Simulation summary

Formula; Symmetry; Functional; Remark; Calculated band gap [eV]; observed
FrK2Ag3P2; R-3m; HSE; -; 1.59; -
monoclinic Mn2 Te6 Ti1; C2/m; HSE; -; 0.00; -
Cd2PdF8; C2/m; HSE; -; 4.07; -
orthorhombic Co2 Ta1 Te2; Pnma; HSE; -; 0.00; -
monoclinic Al2 Bi1 Ga1 O6; C2/c; HSE; -; 4.06; -
monoclinic As2 I2 Se1 Te1; Pm; HSE; -; 1.51; -
orthorhombic B2 N4 Pu3; Immm; HSE; -; 0.00; -
Rb2KEuF6; P21/c; r²SCAN; -; 0.99; -
monoclinic Cl8 Np1 Tl2 Y1; P2/m; HSE; -; 3.34; -
orthorhombic O4 V1 W1; Pna2_1; HSE; -; 0.39; -
tetragonal Ni5 P1 Ti1; P4/mmm; r²SCAN; -; 0.00; -
monoclinic C6H14N4O4S; C2/c; HSE; -; 6.43; -
orthorhombic Mo3 Nb1 Ti2; Imma; r²SCAN; -; 0.00; -
triclinic C15H10O2; P-1; r²SCAN+rVV10; -; 2.15; -
rhombohedral Br9 Cs3 Ho2; R-3c; HSE; 4f levels left out; 5.21; -
BaSrZr2O6; P4/mmm; HSE; -; 4.77; -
tetragonal Cu1 F1 Se1 Sr1; P4/nmm; HSE; -; 2.49; Cu1 F1 Se1 Sr1 (P4/nmm): optical gap = 2.8 eV (at an unstated temperature, by optical transmission, on a film)
orthorhombic Ag5 Al1 Au2; Pbam; r²SCAN; -; 0.00; -
monoclinic Mo1 Rh3 V1; C2/c; r²SCAN; -; 0.00; -
orthorhombic Sb2 Sr3; Pnma; HSE; -; 1.36; -
orthorhombic O6 W1 Y2; P2_12_12_1; HSE; -; 5.01; -
CsCuCl3; P6122; HSE; -; 2.74; CsCuCl3 (hexagonal, P6122): optical gap = 2.2 eV (film, 298 K, direct, UV-Vis Tauc plot)
monoclinic Cs4 Ge1 S6 Si1; Cm; HSE; -; 3.67; -
ScTaCo2Bi2; Pmn21; HSE; -; 1.06; -